We ran PBEsol on Pd2CuAl3 (P4/mmm) and found that its volume is 14 Å³ per atom.

We ran BEEF-vdW on tetragonal Al4NP2Bi (P-4m2) and found that its volume is 20 Å³ per atom.

We ran r²SCAN on PbCdSn2Sb4 (I-4) (+0.8% biaxial strain in the (001) plane) and found that its volume is 38 Å³ per atom.

We ran r²SCAN on orthorhombic AlKRbF5 (Pmmm) and found that its volume is 17 Å³ per atom.

When chalcopyrite-type zinc silicon phosphide (-2% axial strain in the [110] direction) is calculated with PBEsol, the volume is 19 Å³ per atom.

When monoclinic MgSe2 (C2/m) is calculated with MS0, the volume is 25 Å³ per atom.

We ran MS1 on tetragonal Zn2MgO3 (I-4m2) (-1% (001) biaxial strain) and found that its volume is 12 Å³ per atom.

When tetragonal TaNb7 (I4/mmm) is calculated with r²SCAN, the volume is 18 Å³ per atom.

When B2 CuPd (Pm-3m) is calculated with EAM (force field), the volume is 14 Å³ per atom. Experiment gives it a volume of 13.34 Å³/atom (diffraction).

When tetragonal AlGaSc2N4 (P4/mmm) (+2.4% (001) biaxial strain) is calculated with PBEsol, the volume is 10 Å³ per atom.

We ran HSE06 on Ta3VC2Si2 (Pm) and found that its volume is 13 Å³ per atom.

We ran BEEF-vdW on tetragonal Pd2PtMg3 (P4/mmm) and found that its volume is 16 Å³ per atom.

We ran r²SCAN on triclinic In3ZnAsTe4 (P1) and found that its volume is 33 Å³ per atom.

When rhombohedral AlAu2NaF6 (R-3) is calculated with HSE06, the volume is 13 Å³ per atom.

We ran r²SCAN on RuNiSi2 (Cm) and found that its volume is 12 Å³ per atom.

We ran rVV10 on MgSn3O4 (Amm2) and found that its volume is 18 Å³ per atom.